Computed values

| Crystal | Symmetry | System | Theory | Result | observed |
|---|---|---|---|---|---|
| Be₂La₂O₅ | C2/c, #15 | S_O center (site 3 of 4), 1 out of 20 | hybrid DFT (HSE06) | lattice constant a 7.628 Å; lattice constant b 7.348 Å; lattice constant c 7.675 Å; mean distance from the doped site to its 2 nearest neighbours 2.112 Å; change in volume per atom 5.250 % | - |
| ordered Ga₀.₄Al₀.₆As₀.₂Sb₀.₈ | P1, #1 | - | DFT (r2SCAN) | lattice constant a 4.290 Å; lattice constant b 6.053 Å; lattice constant c 11.35 Å | - |
| MnCo₆P₄ | P-6m2, #187 | - | DFT (r2SCAN) | lattice constant a 6.482 Å; lattice constant c 3.320 Å | - |
| BaNiF₆ (barium hexafluoronickelate(IV)) | R-3m, #166 | - | hybrid DFT (HSE06) | lattice constant a 7.376 Å; lattice constant c 7.007 Å; density 4.678 g/cm³; mean distance to the nearest neighbour 1.900 Å; shortest distance between two atoms 1.767 Å | - |
| Zr₂TaSi₂ | P4/mbm, #127 | Bi_Si center, doped with 12.5% bismuth | DFT (r2SCAN) | lattice constant a 6.936 Å; lattice constant c 3.802 Å; mean distance from the doped site to its 9 nearest neighbours 2.861 Å; change in volume per atom 3.826 % | - |
| Ta₂NbMoCo₈ | P3m1, #156 | - | DFT (r2SCAN) | lattice constant a 4.762 Å; lattice constant c 7.808 Å | - |
| Zn₃Se₂Te | P6₃mc, #186 | - | hybrid DFT (HSE06) | lattice constant a 4.130 Å; lattice constant c 20.34 Å | - |
| In₃Ga₃As₅Sb | Pmm2, #25 | Pb_In center (next to 4 As), 1 out of 6 | DFT (r2SCAN) | lattice constant a 4.235 Å; lattice constant b 12.73 Å; lattice constant c 6.034 Å; mean distance from the doped site to its 4 nearest neighbours 2.762 Å; change in volume per atom 2.169 % | - |
| ordered Pb₂CdSe₂.₅Te₀.₅ | P-3m1, #164 | - | hybrid DFT (HSE06) | lattice constant a 4.295 Å; lattice constant c 21.02 Å; density 7.794 g/cm³; mean distance to the nearest neighbour 3.011 Å; shortest distance between two atoms 2.901 Å | - |
| Hf₃Zr₃AuSb₂ | P31m, #157 | Bi_Sb center, 1 out of 6 | DFT (r2SCAN) | lattice constant a 7.761 Å; lattice constant c 3.793 Å; mean distance from the doped site to its 9 nearest neighbours 3.034 Å; change in volume per atom 0.587 % | - |
| B1 indium(III) arsenide | - | - | DFT (r2SCAN) | lattice constant a 5.686 Å | - |
| Li₂CaPbCl₆ | R3, #146 | Na_Li center (site 2 of 2), 1 out of 8 | DFT (r2SCAN) | lattice constant a 6.833 Å; lattice constant c 18.25 Å; mean distance from the doped site to its 6 nearest neighbours 2.744 Å; change in volume per atom 1.950 % | - |
| Na2SnBr4 | Cmmm | Tl substituting for Sn, 1 in 4 | hybrid DFT (HSE06) | lattice constant a 8.440 Å; lattice constant b 12.27 Å; lattice constant c 4.383 Å; mean distance from the doped site to its 6 nearest neighbours 3.232 Å; change in volume per atom 0.871 % | - |
| HfSn₂Se₆ | R-3, #148 | P_Se center, 1 out of 24 | r2SCAN+D3(BJ) | lattice constant a 6.641 Å; lattice constant c 18.44 Å; mean distance from the doped site to its 3 nearest neighbours 2.606 Å; change in volume per atom -1.279 % | - |
| B19 WIr | Pmma | - | DFT (r2SCAN) | lattice constant a 4.466 Å; lattice constant b 2.769 Å; lattice constant c 4.835 Å; density 20.88 g/cm³; mean distance to the nearest neighbour 2.727 Å; mean distance from Ir to its 12 nearest neighbours 2.768 Å | a = 4.452, b = 2.76, c = 4.811 Å (diffraction, on the paper's own axes) |
| Sc₄HfAl₂ | R-3m, #166 | - | DFT (r2SCAN) | lattice constant a 4.861 Å; lattice constant c 21.97 Å; density 4.568 g/cm³; mean distance to the nearest neighbour 2.880 Å; shortest distance between two atoms 2.820 Å | - |